Ta2VMn (P2/m, monoclinic) was studied in DFT-PBE, where its bulk modulus equals 202 GPa. Within DFT (LDA), Ga4Te2SeS (P3m1, trigonal) is found to have a bulk modulus of 31 GPa. Co3IrSi4 (R3, rhombohedral) was studied in PET-OMat-S (machine-learned potential), where its bulk modulus equals 220 GPa. Within PET-MAD-S 1.6+D3(BJ) (machine-learned potential), AlB2N2P (Cm, monoclinic) is found to have a bulk modulus of 84 GPa. Mg2Cd3S4Se (R3m, rhombohedral) was studied in SevenNet-0 (machine-learned potential), where its bulk modulus equals 50 GPa. Within PET-OMAD-S (machine-learned potential), δ-tungsten mononitride is found to have a bulk modulus of 361 GPa. Experimentally, it has a bulk modulus of 342 GPa (powder, hydrostatic volume compression). Fe3CoNi8 (P2/m, monoclinic) was studied in MACE-MPA-0 (machine-learned potential), where its bulk modulus equals 206 GPa. gallium(III) oxide (Ga2O3) (R-3, rhombohedral) was studied in CHGNet 0.3.0 (machine-learned potential), where its bulk modulus equals 136 GPa. Experimentally, Ga2O3 (β, C2/m) has a bulk modulus of 202 GPa. Within DFT-PBE, Al4P2AsSb (Amm2, orthorhombic) is found to have a bulk modulus of 68 GPa. Within DFT-r2SCAN, VSi (Fm-3m) is found to have a bulk modulus of 145 GPa. Within DFT-r2SCAN, TaMo3C4 (Pm-3m) is found to have a bulk modulus of 346 GPa. Lu6ZnInC2 (P4/mmm, tetragonal) was studied in PET-MAD-S 1.6 (machine-learned potential), where its bulk modulus equals 94 GPa. fluorite-type lead(II) fluoride was studied in DFT (LDA), where its bulk modulus equals 88 GPa. Experimentally, it has a bulk modulus of 60.17 GPa (fluorite, single crystal, 298 K, adiabatic, resonance). SnSiO4 (Cmmm, orthorhombic) was studied in DFT-PBEsol, where its bulk modulus equals 241 GPa. CrFe3O6 (R3, rhombohedral) was studied in CHGNet 0.3.0 (machine-learned potential), where its bulk modulus equals 139 GPa. Within SevenNet-0 (machine-learned potential), In3SbAs2 (P3m1, trigonal) is found to have a bulk modulus of 39 GPa. RuCoNiSi6 (P3m1, trigonal) was studied in PET-OMat-S (machine-learned potential), where its bulk modulus equals 151 GPa. Ga4P3Sb (Amm2, orthorhombic) was studied in DFT-r2SCAN, where its bulk modulus equals 76 GPa. Within MACE-MPA-0 (machine-learned potential), Na2SeO (P31m, trigonal) is found to have a bulk modulus of 19 GPa. Within PET-OMat-S (machine-learned potential), HfWN2 (P-6m2, hexagonal) is found to have a bulk modulus of 300 GPa. NbCo2 (Fd-3m, cubic) was studied in DFT-PBEsol, where its bulk modulus equals 261 GPa. Within PET-MAD-S 1.6 (machine-learned potential), TaNbCN (P3m1, trigonal) is found to have a bulk modulus of 268 GPa. moncheite (platinum ditelluride) was studied in DFT (LDA), where its bulk modulus equals 72 GPa. wurtzite lithium fluoride was studied in PET-OMAD-S (machine-learned potential), where its bulk modulus equals 54 GPa. In the lab, LiF (NaCl structure, Fm-3m) shows a bulk modulus of 67.1 GPa (298 K, adiabatic). LiYS2 (R-3m) was studied in PET-OMat-S (machine-learned potential), where its bulk modulus equals 48 GPa. Within PET-MAD-S 1.6 (machine-learned potential), Hf2Ti3Mo3N8 (Pm, monoclinic) is found to have a bulk modulus of 270 GPa. Pd3Ge (Pm-3m, cubic) was studied in DFT-PBE, where its bulk modulus equals 160 GPa. PtAu7 (Fm-3m, cubic) was studied in PET-OMat-S (machine-learned potential), where its bulk modulus equals 150 GPa. Within DFT-r2SCAN, B2 WMo (Pm-3m) is found to have a bulk modulus of 304 GPa. InGaSe2 (R3m, rhombohedral) was studied in PBE+D3(BJ), where its bulk modulus equals 29 GPa. Within MACE-MPA-0 (machine-learned potential), fluorite-type NbH2 (Fm-3m) is found to have a bulk modulus of 231 GPa. K3SbS4 (R3c) was studied in PET-OMAD-S+D3(BJ) (machine-learned potential), where its bulk modulus equals 22 GPa.